Simulation summary

DFT-LDA gives HfZrO4 [Pc] (uniaxially strained by -2% along [010]) a calculated smallest direct gap of 4.026 eV.
GGA-PBEsol gives YSc2Ga3N6 [P3m1] (on the lattice of YSc2In3N6) a calculated smallest direct gap of 1.313 eV.
r²SCAN predicts that a 2D sheet of HfPtSe3Te (under an in-plane biaxial strain of +1.6%) has a calculated smallest direct gap of 0.404 eV.
HSE predicts that SnF2Br2 [Cmmm] (-1.2% isotropic strain within the (010) plane) has a calculated smallest direct gap of 2.706 eV.
GGA-PBE gives BaPbHf2O6 [P4/mmm] (-0.8% isotropic strain within the (001) plane) a calculated smallest direct gap of 3.699 eV.
rev-vdW-DF2 predicts that WMo3SeTe7 [P3m1] (uniaxially strained by -3% along [11-20]) has a calculated smallest direct gap of 0.743 eV.
HSE06@PBE predicts that Ga2AlP3 [Cmc21] (+0.8% biaxial strain in the (100) plane) has a calculated smallest direct gap of 2.435 eV.
PBE+D3(BJ) gives Zn3Bi2S2Cl8 [C2/m] ((001) in-plane biaxial strain of -1.5%, no out-of-plane cell relaxation) a calculated smallest direct gap of 2.829 eV.
When InGaO3 (β-Ga2O3 type, C2/m) is measured, the band gap is 3.3 eV (approximate). GGA-PBEsol predicts that InGaO3 [Cm] has a calculated smallest direct gap of 1.331 eV.
r²SCAN+rVV10 gives In2AlB3N6 [P-6] a calculated smallest direct gap of 2.362 eV.
r²SCAN predicts that BaPbSn2O6 [P4/mmm] has a calculated smallest direct gap of 2.620 eV.
Experimentally, SnO2 (P42/mnm) has a band gap of 3.6 eV (bulk). HSE predicts that SnO2 [P42/nmc] has a calculated smallest direct gap of 2.222 eV.
r²SCAN predicts that SbNb2VO10 [Pm] has a calculated smallest direct gap of 1.442 eV.
When unstrained Ba3Zr2S7 (P42/mnm) is measured, the band gap is 1.28 eV (single crystal, 295 K, photoluminescence peak). HSEsol gives Ruddlesden-Popper Ba3Zr2S7 [I4/mmm] ((001) in-plane biaxial strain of -2.4%, no out-of-plane cell relaxation) a calculated smallest direct gap of 1.405 eV.
HSE06@PBE predicts that La2LuAlO6 [P-6m2] has a calculated smallest direct gap of 5.238 eV.
GGA-PBE gives ScYAl2O6 [Imm2] a calculated smallest direct gap of 3.837 eV.